DFT results

crystal, symmetry, system, functional, remark, result, experiment
ordered In0.875Al0.125N, Pm, -, r2SCAN, -, minimum distance from In to its nearest neighbors 2.130 Å; longest In bond length in the first coordination shell 2.256 Å, -
AgLiSe, P4/mmm, -, PBE, -, "near-Fermi-level density of states (DOS, window half-width ≈ 0.2 eV) 0.166 states/eV per atom; Fermi-surface average of vF 4.844 10⁵ m/s", -
PdAu2In3, P3m1, on the lattice of NiAu2In3, PBEsol, doubtful, "near-Fermi-level density of states (DOS, window half-width ≈ 0.2 eV) 0.286 states/eV per atom", -
IrPtSi2, Pmn2_1, +0.5% uniaxial strain along [100], r2SCAN, -, a-axis length 3.563 Å; b lattice parameter 5.442 Å; lattice parameter c 6.035 Å; calculated density 12.58 g cm⁻³; mean distance to the closest neighbouring atom 2.400 Å; minimum distance from Pt to its nearest neighbors 2.399 Å, -
InSb3Se3Te3, -, "isolated sheet, on the lattice of BiSb3Se3Te3", rVV10, doubtful, ionisation energy 5.44 eV, -
ZrHfSe4, P-3m1, -, PBE, doubtful: it includes the strain energy of another functional's geometry, formation energy per atom -1.39 eV atom⁻¹, -
C, -, sheet, PBE+D3(BJ), -, average in-plane Young's modulus of the sheet 345.9 N/m, -
Li4SbNbO6, C2, -, MACE-MPA-0 (machine-learned potential), -, V/N 10.8 Å^3/atom, -
Bi, -, isolated sheet, r2SCAN, -, electron affinity 3.49 eV, -
anatase TiO2, I41/amd, "-2.25% uniaxial strain along [001], other dimensions held", GW (G₀W₀@PBEsol), -, theoretical VBM–CBM gap 3.57 eV, "unstrained TiO2 (anatase, I41/amd): band gap 3.2 eV (bulk)"
Sr3HfZr2O9, P4/mmm, +1% uniaxial strain along [001], revTPSS, -, effective mass of electrons 0.50 m_0, -
fcc Ir, Fm-3m, -, PBE, -, elastic stiffness constant C44 254.2 GPa; ν_VRH 0.240; polycrystalline P-wave velocity 5.407 km/s; shear sound speed (polycrystalline) 3.160 km/s; ΘD (elastic) 427.6 K, "C44 270 GPa (0 K), Poisson's ratio 0.26 (fcc, 298 K, annealed), longitudinal speed of sound 5.38 km/s (298 K), transverse speed of sound 3.05 km/s (fcc), Debye temperature 420 K (calorimetric, fit of specific heat)"
TaVSe5, Pm, -, PBE, doubtful, effective mass of electrons 3.01 m_0, -
W2TiSi3, Cm, -, PBEsol, -, formation energy per atom -0.39 eV atom⁻¹, -
KLaTi2O6, Amm2, -, MACE-MPA-0 (machine-learned potential), -, V/N 12.3 Å^3/atom, -
ordered W0.5Mo0.5O3, P4mm, -, PET-OMat-S (machine-learned potential), -, wavenumber of the lowest-lying optical phonon at the Brillouin zone centre (negative if imaginary) -129.7 cm⁻¹, -
InBAl2N4, P-42m, -, SevenNet-0 (machine-learned potential), -, V/N 10.5 Å^3/atom, -
TiWSi4, Amm2, -, PBEsol, -, V/N 13.8 Å^3/atom, -
Mg2ZnO3, I4/mmm, "+1.6% biaxial strain in the (001) plane, other dimensions held", optB88-vdW, -, theoretical VBM–CBM gap 2.37 eV, -
Cs2CrCl4, I4/mmm, -1% biaxial strain in the (001) plane, SevenNet-l3i5 (machine-learned potential), -, V/N 32.1 Å^3/atom, -
Hf3Co2Si3, Cmcm, -, PBE, -, longest Si bond length in the first coordination shell 2.992 Å, -
Hf2Ti3CN4, R-3m, -, LDA, doubtful: it includes the strain energy of another functional's geometry, formation energy per atom -2.14 eV atom⁻¹, -
HfSn3Se6S2, -, "isolated sheet, +1.5% biaxial strain in its plane", optB86b-vdW, -, electron affinity 6.00 eV, -
TaWS2Se2, P3m1, +0.5% biaxial strain in the (0001) plane, PBE+D3(BJ), doubtful, "near-Fermi-level density of states (DOS, window half-width ≈ 0.4 eV) 0.344 states/eV per atom", -
BaAl2HfO6, P2_1/m, -, PBEsol, -, V/N 13.7 Å^3/atom, -
ordered Ge0.75Si0.25O2, P2/m, +1% biaxial strain in the (100) plane, PBE, -, hole effective mass mh* harmonically averaged over directions 1.429 m_0; elastic strain energy 2.285 meV atom⁻¹; average in-plane stress (tensile positive) 4.137 GPa, -
Si, C2/m, +1.6% biaxial strain in the (001) plane, LDA, doubtful: the gap is so narrow that the bands may be crossed or inverted, theoretical min. direct gap 0.217 eV, "unstrained Si (Fd-3m): smallest direct gap 3.37 eV (0 K, at Gamma point)"
HfMo3N4, P4/mmm, -, SevenNet-l3i5 (machine-learned potential), without LO-TO splitting, ω_max(Γ) 569 cm⁻¹, -
CuLaMo2O8, I-4, at 4 GPa, r2SCAN, -, theoretical min. direct gap 1.113 eV, -
BiSeCl, Pnma, -, PBEsol, -, theoretical VBM–CBM gap 1.54 eV, -
β-quartz GeO2, -, -, HSE06, -, theoretical min. direct gap 4.743 eV, "GeO2 (rutile, P42/mnm): band gap 4.68 eV (10 K, optical absorption)"
Ta2Nb2AsP3, C2, +2% uniaxial strain along [100], PBE, -, theoretical VBM–CBM gap 0.00 eV, -